Q: What does WC give for In2ZnSiO6 (space group R3)?
A: The volume is 11 Å^3/atom.

Task: estimate the OFR2 result for TaHf2N (space group Cmmm).
Answer: volume 16 Å^3/atom

Task: estimate the DFT (PBEsol) result for Ta2CrMn2V (space group C2/m).
Answer: volume 13 Å^3/atom

Task: estimate the r2SCAN-L result for SnTi2 (space group I4/mmm).
Answer: volume 18 Å^3/atom
In experiments on SnTi2 (P63/mmc), the volume is 17.81 Å³/atom (diffraction).

Task: estimate the r2SCAN meta-GGA result for AlZnSc2 (space group Pmma).
Answer: volume 19 Å^3/atom

Task: estimate the OFR2 result for WSi (space group Amm2).
Answer: volume 15 Å^3/atom

Task: estimate the MACE-MPA-0 (machine-learned potential) result for PbSr2GeO4 (space group Pmm2) (remark: doubtful: it relaxed to a cell whose proportions differ from the given one's by over 8%).
Answer: volume 22 Å^3/atom

Q: What does OFR2 give for ordered Sn0.25Si0.75 (space group Pmmn) (-2.25% biaxial strain in the (010) plane)?
A: The volume is 22 Å^3/atom.

Task: estimate the MACE-MPA-0 (machine-learned potential) result for In2Zn2CdO6 (space group R3m) (at 10 GPa).
Answer: volume 13 Å^3/atom

Q: What does SevenNet-l3i5 (machine-learned potential) give for Nb2HfC3 (space group P-3m1)?
A: The volume is 12 Å^3/atom.

Q: What does r2SCAN meta-GGA give for Zr2Pt2GeSn (space group R3m)?
A: The volume is 21 Å^3/atom.

Task: estimate the DFT (PBEsol) result for AgCs4I3 (space group Cmmm) (at 4 GPa).
Answer: volume 41 Å^3/atom

Task: estimate the MACE-MPA-0 (machine-learned potential) result for SnB2TiO6 (space group R-3) (-0.8% biaxial strain in the (11-20) plane).
Answer: volume 11 Å^3/atom

Q: What does r2SCAN+SOC give for PbIr (space group P63/mmc)?
A: The volume is 21 Å^3/atom.
Measurements on it find a volume of 19.21 Å³/atom (diffraction).

Task: estimate the DFT (PBEsol) result for PbCaBa2Se4 (space group P2/m).
Answer: volume 31 Å^3/atom

Q: What does r2SCAN meta-GGA give for tetragonal WO3 (space group P4/ncc) (-1.5% uniaxial strain along [110])?
A: The volume is 13 Å^3/atom.
As measured, unstrained WO3 (P4/ncc) has a volume of 13.74 Å³/atom (diffraction).

Task: estimate the DFT (PBEsol) result for Cs3RbN6Br2 (space group P4).
Answer: volume 26 Å^3/atom

Q: What does r2SCAN+rVV10 give for PdGe2 (space group Pnnm)?
A: The volume is 17 Å^3/atom.

Task: estimate the r2SCAN-L result for ZnCdMgTe3 (space group R3m).
Answer: volume 32 Å^3/atom

Task: estimate the MACE-MPA-0 (machine-learned potential) result for Hg2Cd2Mg2TeS5 (space group C2) (+1.5% uniaxial strain along [010]).
Answer: volume 27 Å^3/atom

Q: What does DFT (PBEsol) give for BaO2 (barium dioxide) (space group Cmcm) (-1.2% uniaxial strain along [010])?
A: The volume is 20 Å^3/atom.
When unstrained BaO2 (I4/mmm) is measured, the volume is 16.52 Å³/atom (diffraction).

Task: estimate the DFT (PBEsol) result for AlSc2N3 (space group I4/mmm) (+2% biaxial strain in the (001) plane).
Answer: volume 11 Å^3/atom

Task: estimate the rev-vdW-DF2 result for AlAuSe2 (space group P-4m2).
Answer: volume 23 Å^3/atom

Q: What does BEEF-vdW give for W2MoN6 (space group C222)?
A: The volume is 21 Å^3/atom.